Q: What does PET-OMAD-S (machine-learned potential) give for Hf2TiNbN4 in Pmn21?
A: The Hill-averaged shear modulus GH is 141.8 GPa, the Hill Young's modulus EH is 359.6 GPa, the Voigt-Reuss-Hill Poisson ratio ν_VRH is 0.267, the speed of sound (longitudinal, polycrystalline) is 6.431 km s⁻¹, the speed of sound (shear waves, polycrystal) is 3.624 km s⁻¹ and the Debye temperature ΘD from the average sound velocity is 545.7 K.

Task: estimate the GGA-PBEsol result for MgInGaSnN4 in Pm.
Answer: Hill-averaged shear modulus GH 66.51 GPa and Hill Young's modulus EH 172.3 GPa

Task: estimate the PET-OMat-S (machine-learned potential) result for Zr5HfN6 in Pmmm, no. 47.
Answer: Hill-averaged shear modulus GH 129.3 GPa, Hill Young's modulus EH 328.7 GPa, Voigt-Reuss-Hill Poisson ratio ν_VRH 0.271, speed of sound (longitudinal, polycrystalline) 7.065 km s⁻¹, speed of sound (shear waves, polycrystal) 3.959 km s⁻¹ and Debye temperature ΘD from the average sound velocity 572.1 K

Measurements on AgBr (Fm-3m) find a shear modulus of 8.8 GPa, a Young's modulus of 24.7 GPa, a Poisson's ratio of 0.399 and a longitudinal speed of sound of 2.9 km/s.
Q: What does GGA-PBEsol give for AgBr in F-43m?
A: The Hill-averaged shear modulus GH is 3.96 GPa, the Hill Young's modulus EH is 11.46 GPa, the E − E_rocksalt is 6.23 meV atom⁻¹, the Voigt-Reuss-Hill Poisson ratio ν_VRH is 0.448, the speed of sound (longitudinal, polycrystalline) is 2.789 km s⁻¹ and the speed of sound (shear waves, polycrystal) is 0.856 km s⁻¹.

Q: What does PET-OMat-S (machine-learned potential) give for WTeO6 in P21?
A: The Hill-averaged shear modulus GH is 105.0 GPa, the Hill Young's modulus EH is 245.3 GPa, the Voigt-Reuss-Hill Poisson ratio ν_VRH is 0.168, the speed of sound (longitudinal, polycrystalline) is 6.505 km s⁻¹, the speed of sound (shear waves, polycrystal) is 4.109 km s⁻¹ and the Debye temperature ΘD from the average sound velocity is 564.0 K.

Q: What does GGA-PBEsol give for Sc2BAlN4 in P4/mmm?
A: The Hill-averaged shear modulus GH is 150.0 GPa, the Hill Young's modulus EH is 362.1 GPa, the C11 is 427.6 GPa, the C12 is 23.91 GPa, the C13 is 146.7 GPa and the C33 is 372.1 GPa.

Task: estimate the PW91 result for antiperovskite Rb3AuO.
Answer: Hill-averaged shear modulus GH 9.53 GPa, Hill Young's modulus EH 23.82 GPa, C11 33.88 GPa, C12 6.79 GPa and C44 7.51 GPa

Task: estimate the GGA-PBE result for CsH2AsO4 in P21.
Answer: Hill-averaged shear modulus GH 7.24 GPa, Hill Young's modulus EH 19.05 GPa, Voigt-Reuss-Hill Poisson ratio ν_VRH 0.315, speed of sound (longitudinal, polycrystalline) 2.838 km s⁻¹ and speed of sound (shear waves, polycrystal) 1.474 km s⁻¹

Q: What does MACE-MPA-0 (machine-learned potential) give for Ta4NbW3C4 in Pm, no. 6?
A: The Hill-averaged shear modulus GH is 114.3 GPa, the Hill Young's modulus EH is 303.4 GPa, the Voigt-Reuss-Hill Poisson ratio ν_VRH is 0.327, the speed of sound (longitudinal, polycrystalline) is 5.496 km s⁻¹, the speed of sound (shear waves, polycrystal) is 2.784 km s⁻¹ and the Debye temperature ΘD from the average sound velocity is 392.2 K.

Q: What does SevenNet-l3i5 (machine-learned potential) give for SnGeSiN4 in Pm, no. 6?
A: The Hill-averaged shear modulus GH is 57.03 GPa and the Hill Young's modulus EH is 147.5 GPa.

Task: estimate the SevenNet-l3i5 (machine-learned potential) result for Mg2ZrTiO6 in P4/mmm.
Answer: Hill-averaged shear modulus GH 67.92 GPa, Hill Young's modulus EH 179.8 GPa, C11 260.7 GPa, C12 162.1 GPa, C13 90.34 GPa and C33 318.0 GPa

Q: What does PET-OMat-S+D3(BJ) (machine-learned potential) give for ordered In0.25Ga0.75S in P3m1, no. 156?
A: The Hill-averaged shear modulus GH is 21.09 GPa, the Hill Young's modulus EH is 52.31 GPa, the C11 is 100.7 GPa, the C12 is 28.30 GPa, the C13 is 10.80 GPa and the C33 is 39.12 GPa.

Experimentally, unstrained HfC (B1 NaCl, Fm-3m) has a C11 of 500 GPa (298 K) and a C12 of 114 GPa (298 K). Experimentally, unstrained HfC (Fm-3m) has a shear modulus of 193 GPa (300 K), a Young's modulus of 421 GPa (298 K), a C44 of 180 GPa and a Poisson's ratio of 0.17 (298 K, approximate value).
Q: What does MACE-MPA-0 (machine-learned potential) give for HfC in Fm-3m, no. 225 (at the lattice parameters of TaC)?
A: The Hill-averaged shear modulus GH is 262.4 GPa, the Hill Young's modulus EH is 648.8 GPa, the C11 is 845.7 GPa, the C12 is 192.2 GPa, the C44 is 226.5 GPa and the Voigt-Reuss-Hill Poisson ratio ν_VRH is 0.236.

Q: What does MACE-MPA-0 (machine-learned potential) give for Mg2AgBiO4 in Pmc21, no. 26?
A: The Hill-averaged shear modulus GH is 22.43 GPa, the Hill Young's modulus EH is 61.88 GPa, the Voigt-Reuss-Hill Poisson ratio ν_VRH is 0.379, the speed of sound (longitudinal, polycrystalline) is 4.261 km s⁻¹, the speed of sound (shear waves, polycrystal) is 1.880 km s⁻¹ and the Debye temperature ΘD from the average sound velocity is 261.9 K.

Q: What does MACE-MPA-0 (machine-learned potential) give for NbCrN2 in P-6m2, no. 187?
A: The Hill-averaged shear modulus GH is 133.0 GPa, the Hill Young's modulus EH is 343.4 GPa, the C11 is 442.5 GPa, the C12 is 138.7 GPa, the C13 is 169.4 GPa and the C33 is 682.3 GPa.

Q: What does PET-OMat-S (machine-learned potential) give for AuNiAl4 in Cccm, no. 66?
A: The Hill-averaged shear modulus GH is 24.74 GPa and the Hill Young's modulus EH is 68.98 GPa.

Task: estimate the PET-OMat-S (machine-learned potential) result for Ni12LiAl3 in P4/mmm.
Answer: Hill-averaged shear modulus GH 74.70 GPa, Hill Young's modulus EH 195.6 GPa, C11 224.8 GPa, C12 144.5 GPa, C13 147.0 GPa and C33 213.5 GPa

Task: estimate the GGA-PBEsol result for ordered Cs0.5Rb0.5F in P4/mmm, no. 123.
Answer: Hill-averaged shear modulus GH 12.81 GPa, Hill Young's modulus EH 34.02 GPa, C11 50.32 GPa, C12 39.93 GPa and C13 7.55 GPa

Q: What does SevenNet-l3i5 (machine-learned potential) give for Co2Ni3Si10 in Immm, no. 71?
A: The Hill-averaged shear modulus GH is 31.56 GPa, the Hill Young's modulus EH is 89.32 GPa, the Voigt-Reuss-Hill Poisson ratio ν_VRH is 0.415, the speed of sound (longitudinal, polycrystalline) is 6.665 km s⁻¹, the speed of sound (shear waves, polycrystal) is 2.542 km s⁻¹ and the Debye temperature ΘD from the average sound velocity is 364.9 K.

Task: estimate the SevenNet-l3i5 (machine-learned potential) result for RuRhAl2 in P2/m, no. 10 (P2/m ordering).
Answer: Hill-averaged shear modulus GH 73.58 GPa, Hill Young's modulus EH 196.9 GPa, maximum phonon frequency at Γ (simulation cell) 327.6 cm-1, ΔE relative to the Pm configuration -2.899 meV atom⁻¹, Voigt-Reuss-Hill Poisson ratio ν_VRH 0.338 and speed of sound (longitudinal, polycrystalline) 6.157 km s⁻¹

Q: What does PET-OMAD-S (machine-learned potential) give for GaBAs2 in P-4m2, no. 115 (at the lattice parameters of GaBP2)?
A: The Hill-averaged shear modulus GH is 53.35 GPa, the Hill Young's modulus EH is 144.8 GPa, the C11 is 255.5 GPa, the C12 is 100.6 GPa, the C13 is 141.0 GPa and the C33 is 251.4 GPa.

Q: What does MACE-MPA-0 (machine-learned potential) give for HgO in P3121?
A: The Hill-averaged shear modulus GH is 13.80 GPa, the Hill Young's modulus EH is 35.53 GPa, the E − EZB is -108.4 meV atom⁻¹, the Voigt-Reuss-Hill Poisson ratio ν_VRH is 0.288, the speed of sound (longitudinal, polycrystalline) is 2.157 km s⁻¹ and the speed of sound (shear waves, polycrystal) is 1.177 km s⁻¹.

Q: What does r2SCAN+SOC give for TaAs in I41md, no. 109?
A: The Hill-averaged shear modulus GH is 101.8 GPa, the Hill Young's modulus EH is 258.2 GPa, the C11 is 310.7 GPa, the C12 is 155.7 GPa, the C13 is 124.9 GPa and the C33 is 258.3 GPa.

Q: What does Stillinger-Weber (force field) give for Cd2Hg5S7 in R3m, no. 160?
A: The Hill-averaged shear modulus GH is 28.56 GPa, the Hill Young's modulus EH is 74.93 GPa, the C11 is 107.7 GPa, the C12 is 46.84 GPa, the C13 is 43.96 GPa and the C33 is 112.0 GPa.

Task: estimate the SevenNet-0 (machine-learned potential) result for ordered Mg0.5Zn0.5Se in P3m1, no. 156.
Answer: Hill-averaged shear modulus GH 18.55 GPa, Hill Young's modulus EH 49.53 GPa, C11 75.11 GPa, C12 39.63 GPa, C13 32.44 GPa and C33 90.87 GPa

Task: estimate the PET-OMAD-S (machine-learned potential) result for Cd4SnGeSi2N8 in P1, no. 1.
Answer: Hill-averaged shear modulus GH 68.77 GPa, Hill Young's modulus EH 179.8 GPa, Voigt-Reuss-Hill Poisson ratio ν_VRH 0.307, speed of sound (longitudinal, polycrystalline) 6.180 km s⁻¹, speed of sound (shear waves, polycrystal) 3.260 km s⁻¹ and Debye temperature ΘD from the average sound velocity 461.7 K

Task: estimate the r2SCAN+D3(BJ) result for B1 SrSe.
Answer: Hill-averaged shear modulus GH 31.02 GPa, Hill Young's modulus EH 76.18 GPa, C11 110.7 GPa, C12 14.66 GPa and C44 22.98 GPa

Task: estimate the PBE+D3(BJ) result for BiSbTe3 in R3m.
Answer: Hill-averaged shear modulus GH 24.83 GPa, Hill Young's modulus EH 61.58 GPa, C11 78.42 GPa, C12 18.68 GPa, C13 28.13 GPa and C33 51.88 GPa

Q: What does PET-OMat-S (machine-learned potential) give for ZnGeN2 in R-3m, no. 166?
A: The Hill-averaged shear modulus GH is 68.58 GPa, the Hill Young's modulus EH is 183.9 GPa, the C11 is 406.5 GPa, the C12 is 113.1 GPa, the C13 is 77.44 GPa and the C33 is 390.7 GPa.

Task: estimate the EAM (force field) result for TaWCo3Cu in R3m, no. 160.
Answer: Hill-averaged shear modulus GH 75.36 GPa, Hill Young's modulus EH 200.9 GPa, C11 308.6 GPa, C12 149.8 GPa, C13 142.7 GPa and C33 313.9 GPa

Q: What does PET-MAD-S 1.6+D3(BJ) (machine-learned potential) give for HfSi4C5 in I-4m2 (remark: doubtful: the cell is unstable against strain in DFT)?
A: The Hill-averaged shear modulus GH is 73.45 GPa, the Hill Young's modulus EH is 196.3 GPa, the C11 is 439.6 GPa, the C12 is 28.79 GPa, the C13 is 132.2 GPa and the C33 is 331.3 GPa.

Task: estimate the PET-OMAD-S (machine-learned potential) result for InGaAlN3 in Cm, no. 8.
Answer: Hill-averaged shear modulus GH 80.08 GPa and Hill Young's modulus EH 206.9 GPa